AgH3N3C3O3Cl (R3m) / DFT-PBEsol / volume: 13.4 Å³ per atom
rutile hafnium oxide (P4_2/mnm) / PET-OMat-S (machine-learned potential) / volume: 12.7 Å³ per atom [experiment: HfO2 (P21/c): volume = 11.53 Å³/atom (diffraction)]
VSnS2Se2 (P-3m1), -1% equibiaxial strain in (0001) / HSE06+D3(BJ) / volume: 20.4 Å³ per atom
GaAlPSb (P2221) / PBEsol+D3(BJ)+SOC / volume: 23.6 Å³ per atom
Cu2CdSiSe2Te2 (Fmm2) / PBEsol0 / volume: 24.5 Å³ per atom
BSbO4 (F-43m) / DFT-PBEsol (remark: doubtful: two programs disagree under PBEsol) / volume: 18.5 Å³ per atom
Cs2LiGaCl6 (P-3m1) / DFT-PBEsol / volume: 26.7 Å³ per atom
ScIn (P4/mmm) / PET-MAD-S 1.6 (machine-learned potential) / volume: 22.2 Å³ per atom
RhIn2 (Fm-3m) / DFT-PBEsol / volume: 20.7 Å³ per atom
ZnGaNO (Pca21) / SevenNet-l3i5 (machine-learned potential) / volume: 12.1 Å³ per atom
RbAsCl3F (P1) / DFT-PBEsol (remark: doubtful) / volume: 30.1 Å³ per atom
Gd3Ag2Al (P4/mmm) / SevenNet-0 (machine-learned potential) / volume: 24.9 Å³ per atom
ZrNi4Sn (F-43m) / MACE-MPA-0 (machine-learned potential) / volume: 13.7 Å³ per atom
Ca2OBrI (C2/m) / DFT-PBEsol / volume: 27.4 Å³ per atom
CaMnRhP2 (I-4m2) / SG4 / volume: 14.9 Å³ per atom
Ti2MoGa (P4/mmm) / DFT-r2SCAN / volume: 15.7 Å³ per atom